CaMnS2O8 (space group C2/m) | LDA+U | largest spin moment on one atom: 4.593 μB
CdI2-type vanadium diiodide, uniaxial strain ∥ [11̄00]: +1.5% | DD-RSH-CAM | largest spin moment on one atom: 2.855 μB
Mn₂O₆Zr (space group P3̄1m, no. 162), P = 10 GPa | LDA (remark: not the ground state) | largest spin moment on one atom: 2.318 μB
Br₄MnRb₂ (space group I4/mmm, no. 139) | GGA-PBEsol (remark: not the ground state) | largest spin moment on one atom: 4.484 μB
chromium silicon telluride (CrSiTe₃) (space group R3̄, no. 148), uniaxial strain ∥ [11̄00]: +2.4% | PBEsol+SOC | largest spin moment on one atom: 3.086 μB | largest orbital moment on one atom, in size: 0.005 μB [experiment: unstrained CrSiTe3 (layered rhombohedral, R-3): ordered moment 2.86 μB (single crystal, for Cr, 2 K, dc magnetization)]
Cr₂MnSe₄ (space group P1̄, no. 2), -1% (001) biaxial strain | SCAN+rVV10 | largest spin moment on one atom: 4.189 μB
C₂FeN₂S₂ (space group P1̄, no. 2) | LDA | largest spin moment on one atom: 3.058 μB [experiment: C2FeN2S2 (C2/m): ordered moment 4.95 μB (for Fe, 10 K, neutron powder diffraction)]
AlCoF₅ (space group Immm, no. 71) | GGA-PBEsol | largest spin moment on one atom: 2.599 μB
Mn₄SSeTe₂ (space group R3m, no. 160), keeping the Zn₄SSeTe₂ lattice | HISS | largest spin moment on one atom: 4.605 μB
BeMn4Se2Te3 (space group Cm) | r2SCAN+rVV10 (remark: not the ground state) | largest spin moment on one atom: 4.562 μB
F₆FeRb (space group R3̄m, no. 166), keeping the RbRuF₆ lattice | SCAN | largest spin moment on one atom: 2.398 μB
CsNdS₂ (space group P6₃/mmc, no. 194) | WC | largest spin moment on one atom: 3.184 μB
La₂Mn₂O₃S₂ (space group I4/mmm, no. 139) | LAK | largest spin moment on one atom: 4.386 μB
Br₇IMg₂V₂ (space group Cm, no. 8) | LDA (remark: not the ground state) | largest spin moment on one atom: 2.495 μB
iron(III) niobate (FeNbO₄) (space group Pnc2, no. 30) | r²SCAN (remark: not the ground state) | largest spin moment on one atom: 4.053 μB
ilmenite-type MnNiO₃ | optB88-vdW+U | largest spin moment on one atom: 2.927 μB [experiment: ordered moment 2.2 μB (for Mn, neutron diffraction)]
vanadium disulfide (VS₂) (space group R3̄m, no. 166), keeping the TaS₂ lattice | HSE06 | largest spin moment on one atom: 1.206 μB
FPrSe (space group P4/nmm, no. 129), keeping the PrSF lattice | HSE06 | largest spin moment on one atom: 1.939 μB
At₂GdH (space group P6₃/mmc, no. 194), keeping the LuHAt₂ lattice | rVV10 | largest spin moment on one atom: 6.797 μB
BrCl₅Fr₂Mn₂ (space group Amm2, no. 38), uniaxial strain ∥ [100]: +1.6% | r2SCAN+rVV10 (remark: not the ground state) | largest spin moment on one atom: 4.552 μB | energy relative to the unstrained cell: 1.200 meV/atom | uniaxial stress, positive in tension: 0.807 GPa
CrF₆Rb (space group R3̄, no. 148) | optPBE-vdW | largest spin moment on one atom: 0.978 μB
Ni₂O₆SbSc (space group R3, no. 146), -0.5% (112̄0) biaxial strain | GGA-PBEsol (remark: not the ground state) | largest spin moment on one atom: 1.567 μB | energy relative to the unstrained cell: 0.480 meV/atom | mean in-plane stress, positive in tension: -1.440 GPa [experiment: unstrained Ni2O6SbSc (R3): ordered moment 1.72 μB (for Ni, 4 K, neutron powder diffraction)]
CoO₂Se₂Sr₂Zn (space group P3m1, no. 156), uniaxial strain ∥ [112̄0]: -1.5% | BLYP (remark: not the ground state) | largest spin moment on one atom: 2.430 μB
NaRuF6 (space group R-3), +1% biaxial strain in the (0001) plane | BLYP | largest spin moment on one atom: 1.990 μB | energy relative to the unstrained cell: 0.337 meV/atom | mean in-plane stress, positive in tension: 0.480 GPa